- 2H-WSe2, -3% uniaxial strain along [11-20]: r2SCAN+D3(BJ) average volume per atom 20.1 Å3/atom; vs lab value: unstrained WSe2 (P63/mmc): volume = 20.15 Å³/atom (diffraction)
- GeSiCSn in P3m1: r²SCAN average volume per atom 18.5 Å3/atom
- orthorhombic In2NiLaSi in Imm2: PBEsol average volume per atom 20.7 Å3/atom
- cubic TiK2F6 in Fm-3m: r²SCAN average volume per atom 15.5 Å3/atom; vs lab value: TiK2F6 (P-3m1): volume = 14.63 Å³/atom (diffraction)
- trigonal NbTiCN in P-3m1: r²SCAN average volume per atom 10.7 Å3/atom
- zinc blende BeSe in F-43m, -0.8% biaxial strain in the (110) plane: PET-OMat-S (machine-learned potential) average volume per atom 17.2 Å3/atom
- MgCu4Al in F-43m: PBEsol average volume per atom 13.2 Å3/atom
- tetragonal AlO in I4/mmm: MACE-MPA-0+D3(BJ) (machine-learned potential) average volume per atom 12.3 Å3/atom
- tetragonal GeP: r²SCAN average volume per atom 17.9 Å3/atom; vs lab value: GeP (C2/m): volume = 20.75 Å³/atom (90 K, diffraction)
- tetragonal Al2ScN3 in I-4m2, -2.25% uniaxial strain along [100]: PBEsol average volume per atom 11.5 Å3/atom
- tetragonal Ni8CrV in P4/m: BEEF-vdW average volume per atom 11.1 Å3/atom
- hexagonal InAu in P63/mmc: WC average volume per atom 22.3 Å3/atom
- rhombohedral TiW4Ta2 in R-3m: PBEsol average volume per atom 16.1 Å3/atom
- HfTe2 in R-3m: r2SCAN+D3(BJ) average volume per atom 31.2 Å3/atom
- Mn6GaSn2Si3 in Cmmm: MACE-MPA-0 (machine-learned potential) average volume per atom 13.9 Å3/atom
- hexagonal VLiTe2 in P63/mmc, +2% biaxial strain in the (0001) plane: PBEsol average volume per atom 21.3 Å3/atom
- tetragonal TiNb2Mg2 in I4/mmm: PBEsol average volume per atom 18.5 Å3/atom
- Zr2BS MAX phase: r²SCAN average volume per atom 16.5 Å3/atom
- monoclinic PtSeTe in C2/m: rVV10 average volume per atom 24.6 Å3/atom
- cubic AsCu3 in Pm-3m, at 3 GPa: PET-OMAD-S (machine-learned potential) average volume per atom 12.3 Å3/atom; vs lab value: AsCu3 (P-3c1) at ambient pressure: volume = 13.48 Å³/atom (diffraction)
- Ag4CuSi in P4/mmm: HSE06 average volume per atom 18.5 Å3/atom
- rhombohedral CaGeF6 in R-3: PET-MAD-S 1.6 (machine-learned potential) average volume per atom 14.2 Å3/atom
- Y2Ag2Se3S in Cm: PBEsol average volume per atom 24.0 Å3/atom
- Ti4Zn in I4/mmm, +2.4% biaxial strain in the (100) plane: PBEsol average volume per atom 16.4 Å3/atom
- monoclinic In2SSe2 in Cm: PET-OMAD-S (machine-learned potential) average volume per atom 27.6 Å3/atom
- tetragonal Al3NiCu2 in P4/mmm: PBEsol average volume per atom 12.5 Å3/atom
- tetragonal ZnHf2La in P4/mmm: PBEsol average volume per atom 21.7 Å3/atom
- rhombohedral AlB4N5 in R3m, -1% biaxial strain in the (0001) plane: PBEsol average volume per atom 6.6 Å3/atom
- HgZnSe2 in I-42d: SCAN+rVV10 average volume per atom 25.3 Å3/atom
- rhombohedral Sn4NiIr in R-3m: r²SCAN average volume per atom 20.8 Å3/atom
- Ca2LaS3 in P-3m1: PBEsol average volume per atom 23.0 Å3/atom
- trigonal Mg3STe2 in P-3m1, +1% biaxial strain in the (10-10) plane: HSE06 average volume per atom 23.4 Å3/atom